Simulation summary

We ran PBEsol on SnHg3ZnS5 in R3m and found that its volume is 25.3 Å³/atom.

We ran optB88-vdW on Pt5AlSn in P4/mmm and found that its volume is 17.5 Å³/atom.

We ran r2SCAN+SOC on Ti$_3$NiPd$_2$Ge$_3$ in Amm2, no. 38 (uniaxial strain ∥ [100]: +4.5%) and found that its volume is 15.2 Å³/atom.

We ran PET-OMat-S+D3(BJ) (machine-learned potential) on SnGeSSe$_3$ in P3m1, no. 156 and found that its volume is 23.3 Å³/atom.

We ran rVV10 on In$_6$TeS$_5$ in Cm, no. 8 and found that its volume is 29.3 Å³/atom.

We ran r²SCAN on Ag$_2$NiSnS$_4$ in Fmm2, no. 42 and found that its volume is 22.3 Å³/atom.

We ran PET-MAD-S 1.6+D3(BJ) (machine-learned potential) on HgZn$_2$SeTe$_2$ in Imm2, no. 44 and found that its volume is 28.2 Å³/atom.

When PbCdSn2Se4 in P2/m is calculated with WC, the volume is 25.9 Å³/atom.

We ran HSE06 on rock-salt PbSe in Fm-3m and found that its volume is 29.4 Å³/atom. Experimentally, PbSe (Fm-3m) has a volume of 28.71 Å³/atom (diffraction).

We ran r²SCAN on LuSc$_2$F$_9$ in R-3, no. 148 and found that its volume is 12.6 Å³/atom.

When Ta$_2$MoAsP$_2$ in Amm2, no. 38 is calculated with PBEsol, the volume is 15.5 Å³/atom.

We ran r²SCAN on MoCu2Al in P63/mmc and found that its volume is 13.7 Å³/atom.